Formula	Space group	Case	Functional	Remark	Result	experimental value
triclinic Ti2Al4Mg2SO11	P1	pair in the far arrangement	DFT-HSE06	-	calculated largest eigenvalue gap in the neighborhood of the Fermi level 3.821 eV; calculated ε(lowest unoccupied) − ε(highest occupied) 3.821 eV; binding energy Eb of the defect pair (negative for attraction) -0.302 eV	-
chalcopyrite zinc tin arsenide	-	-	PBE0-1/3+SOC	-	calculated largest eigenvalue gap in the neighborhood of the Fermi level 1.714 eV; calculated ε(lowest unoccupied) − ε(highest occupied) 1.714 eV	band gap = 0.7 eV
orthorhombic copper germanate	Pmma	Nb dopant on a Ge site, 1 out of 6	DFT-HSE06	not the ground state	calculated largest eigenvalue gap in the neighborhood of the Fermi level 2.456 eV; calculated ε(lowest unoccupied) − ε(highest occupied) 0.000 eV; net μ_spin per cell 5 μ_B; maximum local spin moment 0.753 μ_B	undoped CuGeO3 (Pmma): optical gap = 3.5 eV (roughly, at an unstated temperature, from the absorption edge)
Cs2NiBrCl5	I4mm	I substituting for Cl (site 1 of 2), 20% I	DFT-HSE06	-	calculated largest eigenvalue gap in the neighborhood of the Fermi level 3.061 eV; calculated ε(lowest unoccupied) − ε(highest occupied) 2.008 eV	-
2H-CuScO2	P6_3/mmc	-	HSEsol	-	calculated largest eigenvalue gap in the neighborhood of the Fermi level 3.634 eV; calculated ε(lowest unoccupied) − ε(highest occupied) 3.634 eV	CuScO2 (3-layer polytype, R-3m): optical gap = 3.88 eV (powder, UV-vis absorption spectra)
tetragonal cadmium diarsenide	I4_122	-	DFT-r2SCAN	-	calculated largest eigenvalue gap in the neighborhood of the Fermi level 0.623 eV; calculated ε(lowest unoccupied) − ε(highest occupied) 0.623 eV	band gap = 1.0 eV (approximate value, crystalline)
monoclinic ordered ZnS0.625Te0.375	Cm	-	r²SCAN+rVV10+SOC	-	calculated largest eigenvalue gap in the neighborhood of the Fermi level 1.231 eV; calculated ε(lowest unoccupied) − ε(highest occupied) 1.231 eV	-
orthorhombic magnesium sulfate	Pmn2_1	neutral O vacancy (site 2 of 3), supercell of 24 atoms	DFT-PBEsol	-	calculated largest eigenvalue gap in the neighborhood of the Fermi level 5.459 eV; calculated ε(lowest unoccupied) − ε(highest occupied) 5.459 eV	-